First-principles data

[PBEsol] Mg3Hf3NiPd5 (#35), at 4 GPa: calculated band gap = 0.0 eV
[BEEF-vdW] GaAlN2 (#156), +2.4% biaxial strain in the (10-10) plane: energy relative to the unstrained cell = 14.74 meV/atom, mean in-plane stress, positive in tension = 8.611 GPa
[PBEsol] Mg5HgS2Se2Te2 (#1): static permittivity = 9
[PBEsol] TiZrB4 (#191): bulk modulus = 256 GPa
[HSEsol] Mg4BeSe2Te3 (#44): volume = 28 Å³ per atom
[r2SCAN] LaLiBi2 (#129): density = 8.133 g/cm³, mean distance to the nearest neighbour = 3.086 Å, lattice constant a = 4.512 Å, lattice constant c = 11.31 Å, mean distance from the Li site to its 4 nearest neighbours = 2.884 Å
[M11] H2InCl5 (P1): calculated smallest direct gap = 10.12 eV
[HSE06] MnSiAl (P42/mmc) (remark: doubtful; without LO-TO splitting): top optical phonon = 417 cm⁻¹
[HSE06+BSE] MgSnO2 (#107), +1% biaxial strain in the (100) plane, other dimensions held: refractive index at 589 nm with excitons = 2.360
[PET-MAD-S 1.6 (machine-learned potential)] Ca2HgNSb (#123): volume = 22 Å³ per atom
[PBEsol] TiPdNiGa (#216): volume = 14 Å³ per atom
[HSE06] Ag2FeVS4 (#38), on the lattice of Ag2FeSnS4: net moment = 0.1 μB per atom
[r²SCAN+rVV10] Zr6Ni2ON (#12): density of states within about 0.4 eV of the Fermi level = 0.585 states/eV per atom, energy of mixing from Zr3NiO and Zr3NiN in the Cmcm structure = -5.847 meV/atom
[SCAN] OsGa3 (#136): calculated band gap = 0.9 eV
[MACE-MPA-0 (machine-learned potential)] Co3PtN (Pm-3m): longitudinal speed of sound in a polycrystal = 5.652 km/s, transverse speed of sound in a polycrystal = 2.975 km/s, elastic Debye temperature = 450.3 K
[r2SCAN] LaYO3 (#156), 1 + 1 superlattice: density = 6.100 g/cm³, mean distance to the nearest neighbour = 2.328 Å, lattice constant a = 3.803 Å, lattice constant c = 5.995 Å, mean distance from La to its 7 nearest neighbours = 2.491 Å, mean distance from Y to its 7 nearest neighbours = 2.430 Å
[PBEsol] NaAlSnO4 (I-4): shear modulus (Hill average) = 21.52 GPa, Young's modulus (Hill average) = 55.56 GPa, elastic constant C11 = 82.14 GPa, elastic constant C12 = 29.51 GPa, elastic constant C13 = 34.18 GPa
[PBEsol] VRh2Pt (P4/mmm): energy of formation = -0.4 eV per atom
[vdW-DF2] ZnCdOS (#9): highest zone-centre vibration of the computed cell = 435.3 cm⁻¹, energy of mixing from Cd2OS and Zn2OS in the I-42d structure = 2.363 meV/atom
[r2SCAN] GaBP2 (#115): hole mass (harmonic mean over directions) = 0.244 m_e
[r2SCAN] MgCdO2 (#160), at 8 GPa (remark: doubtful): static permittivity = 7
[PBEsol] Ba4N2HI (R-3m): lowest optical phonon at the zone centre (negative if imaginary) = 21.47 cm⁻¹
[HSE06+D3(BJ)] 2H-SnS2, +4.5% shear strain between [11-20] and [1-100]: calculated band gap = 2.1 eV [observed: SnS2 (P-3m1): band gap 2.22 eV (single crystal, n-type, grown by chlorine vapor transport)]
[PBEsol] MgMn2HgTe4 (#6) (remark: not the ground state): energy of formation = -0.2 eV per atom
[r2SCAN] Mg3IrAu2 (#123) (remark: without LO-TO splitting): top optical phonon = 324 cm⁻¹
[r2SCAN] Mg4ZnO5 (#166): mean lattice thermal conductivity at 300 K = 14.39 W/(m K), lattice thermal conductivity across the c axis at 300 K = 18.14 W/(m K), lattice thermal conductivity along the c axis at 300 K = 6.882 W/(m K), mean lattice thermal conductivity at 300 K with a single isotope of each element = 15.20 W/(m K)
[HSE12+SOC] hexagonal WC (P-6m2): volume = 10 Å³ per atom [observed: volume 10.38 Å³/atom (300 K, diffraction)]
[r2SCAN] wolframite-type ScNbO4 (#13), +2% uniaxial strain along [001]: volume = 12 Å³ per atom
[PBEsol] FeB-type HfSi (#62), +2.25% shear strain between [010] and [100] (remark: without LO-TO splitting): top optical phonon = 414 cm⁻¹
[PET-OMat-S (machine-learned potential)] CsSbBr6 (#148), on the lattice of CsSbCl6: lowest optical phonon at the zone centre (negative if imaginary) = 33.98 cm⁻¹
[r2SCAN] Pd2GaSi (#123): density of states within about 0.2 eV of the Fermi level = 0.291 states/eV per atom, mean Fermi velocity = 8.498 10⁵ m/s, Drude plasma energy (mean over directions) = 6.710 eV, Drude plasma energy (in the basal plane) = 6.978 eV, Drude plasma energy (along c) = 6.140 eV, resistivity times mean free path, ρλ (mean over directions) = 10.35 10⁻¹⁶ Ω m²
[PBEsol] TiNi4Cu (#216) (remark: without LO-TO splitting): top optical phonon = 455 cm⁻¹